Simulation summary

We ran DFT-PBEsol on Sc₃P (Pnma) and found that its mean linear thermal expansion at 300 K in the full quasi-harmonic approximation by PBEsol is 10.7 10⁻⁶/K, its share of the other modes' expansion at 300 K that stiffening modes cancel, by PBEsol is 0.0 % and its mismatch with 8 × 10⁻⁶/K of the mean linear thermal expansion from 300 to 1000 K by PBEsol is 3.2 10⁻⁶/K.
When ZrAlSb (Pnma) (wavelength: 633, thickness: 10) is calculated with DFT-PBEsol, the chroma C* is 4, the share of sunlight that a flat surface absorbs is 44 %, the share of daylight that a film 10 nm thick passes is 19 % and the width of the hyperbolic range of photon energy is 0.00 eV.
When Tl₂Se₄Cl (C2) is calculated with r²SCAN+rVV10, the net magnetic moment is 0.0 μB per atom.
We ran r²SCAN, of the electrons alone, at long wavelengths on BaBe₂(PO₄)₂ (P2₁/c) and found that its refractive index is 1.611 and its birefringence is 0.017. Measurements on BaBe2(PO4)2 (minjiangite, P6/mmm) find a refractive index of 1.602 (single crystal, at 589 nm, along c).
When KTa(BO3)2 (R-3) is calculated with DFT-r2SCAN, the computed band gap is 4.0 eV.
We ran DFT-r2SCAN on LiLaCdSb₂ (P3m1) and found that its formation energy is -0.9 eV per atom.
We ran DFT-r2SCAN on Se₆Br₂ (C2) and found that its computed band gap is 1.3 eV.
We ran r²SCAN with independent particles and r²SCAN's gap on RaHgTeS (Cmc21) (gap: own, wavelength: 589, thickness: 500) and found that its electronic permittivity by independent particles is 7.76.
We ran r²SCAN+rVV10 on LaTe2 (P4/nmm) and found that its volume is 32 Å³ per atom. Experimentally, it has a volume of 31.74 Å³/atom (diffraction).
When Zn₂P₂Se₆ (C2/m) is calculated with r²SCAN+rVV10, the formation energy is -0.4 eV per atom.
When LuAu₂ (I4/mmm) is calculated with DFT-r2SCAN, the resistivity at 300 K is 8 μΩ cm.
We ran DFT-r2SCAN on Mg2PtZn (Fm-3m) and found that its density is 7.98 g/cm³, its energy above competing phases is 68 meV/atom, its cohesive energy is 3.19 eV/atom and its states at Fermi level is 0.27 per eV per atom.